We ran PBEsol on La2YLuO6 (space group P3m1, #156) (ε_biax = -2.25% in the (0001) plane, all other strains zero) and found that its strain energy per atom is 18.66 meV/atom and its half-trace of the in-plane stress tensor (compression negative) is -9.473 GPa. When ordered ScGa0.5Al0.5O3 (space group R3, #146) (fixed In2GaAlO6 cell) is calculated with HSE03, the computed lowest direct bandgap is 5.267 eV. When a sheet of VFeCl6 is calculated with RPBE, the work function Φ is 6.21 eV. When In2NAs (space group P3m1) (-1.5% biaxial strain in the (0001) plane) is calculated with PET-OMat-S (machine-learned potential), the mean atomic volume is 21.9 Å³ per atom. When Fe (space group I4/mmm, #139) ((100) biaxial strain, ε = -3%) is calculated with PET-OMat-S (machine-learned potential), the mean atomic volume is 9.9 Å³ per atom. As measured, unstrained Fe (Im-3m) has a volume of 11.78 Å³/atom (diffraction). When Ba4P2FCl (space group C2/m, #12) is calculated with PET-MAD-S 1.6 (machine-learned potential), the bulk modulus K is 29 GPa. When an atomically thin sheet of ordered ZrS1.25Se0.75 is calculated with PBEsol, the CBM depth below vacuum is 5.30 eV. When MgCd3Zn2O6 (space group P3m1, #156) is calculated with PBEsol, the mean atomic volume is 14.0 Å³ per atom. We ran PBEsol on Na2LiNi3O6 (space group P-1) and found that its a-axis length is 2.984 Å, its unit-cell parameter b is 6.061 Å, its unit-cell parameter c is 6.614 Å, its density is 4.819 g/cc, its avg. NN distance rNN is 1.967 Å and its smallest first-neighbour distance of sodium is 2.242 Å. We ran PET-OMat-S (machine-learned potential) on LaCoAgSi2 (space group I-4m2, #119) (remark: without LO-TO splitting) and found that its highest optical phonon frequency at Γ is 337 cm^-1. We ran MACE-MPA-0 (machine-learned potential) on ordered Ta1.5Nb0.5O5 (space group Cm, #8) and found that its mean atomic volume is 14.3 Å³ per atom. When 3R-MoS2 (space group R3m) is calculated with PBE+D3(BJ), the a-axis length is 3.152 Å, the unit-cell parameter c is 17.96 Å, the density is 5.160 g/cc, the avg. NN distance rNN is 2.399 Å, the smallest first-neighbour distance of sulfur is 2.398 Å and the longest S–neighbour distance in the first coordination sphere is 2.399 Å. As measured, MoS2 (R3m) has a = 3.163, c = 18.37 Å (3R, single crystal) and a density of 5.0098 g/cm³ (3R, single crystal). When ordered NiGa0.25Al1.75 (space group R3m, #160) is calculated with MACE-MPA-0 (machine-learned potential), the polycrystalline shear modulus in the Voigt-Reuss-Hill approximation is 48.18 GPa, the Young's modulus (Voigt–Reuss–Hill average) is 125.5 GPa, the c11 is 172.5 GPa, the c12 is 74.44 GPa, the c13 is 71.43 GPa and the c33 is 176.3 GPa. We ran PBE on Sn2CSiO8 (space group C2, #5) (remark: doubtful) and found that its reciprocal of the direction-averaged inverse hole effective mass is 6.067 mₑ. When CrFeGa2 (space group P4/mmm, #123) is calculated with PBE, the mean atomic volume is 13.4 Å³ per atom. When Hg5Se2Te3 (space group R3m) (+2% biaxial strain in the (001) plane) is calculated with Stillinger-Weber (force field), the lowest zone-center optical phonon frequency (negative if imaginary) is 22.40 cm^-1. We ran PBEsol on Sc2CuGeN4 (space group P-6m2) and found that its DOS near EF (about ±0.2 eV) is 0.425 states/eV per atom. When MgZn2O3 (space group Cm, #8) (ordered Cm structure with 44% unlike-atom pairs) is calculated with PBEsol+D3, the ΔEf is -1.94 eV per atom. We ran LDA on Ga8As7P (space group P3m1) (-2.4% biaxial strain in the (0001) plane) and found that its computed Eg is 0.70 eV. We ran PBE on A15 Cr3Si (ε_biax = -3.6% in the (111) plane, all other strains zero) and found that its DOS near EF (about ±0.2 eV) is 0.652 states/eV per atom, its strain energy per atom is 63.47 meV/atom and its half-trace of the in-plane stress tensor (compression negative) is -25.61 GPa. When Sc2MgSnO6 (space group P-6m2) is calculated with PBEsol0, the computed lowest direct bandgap is 3.158 eV. When beta-MoNi4 (ε_biax = +1.5% in the (001) plane, all other strains zero) is calculated with r2SCAN, the DOS near EF (about ±0.2 eV) is 1.025 states/eV per atom. We ran PBEsol on SmLaSb2Te2 (space group P4mm) (+1.5% biaxial strain in the (100) plane, other dimensions held) and found that its net magnetic moment μ is 0.87 μB/atom. When HfTiNbRuN4 (space group P2/m) is calculated with PET-OMat-S (machine-learned potential), the mean atomic volume is 10.6 Å³ per atom.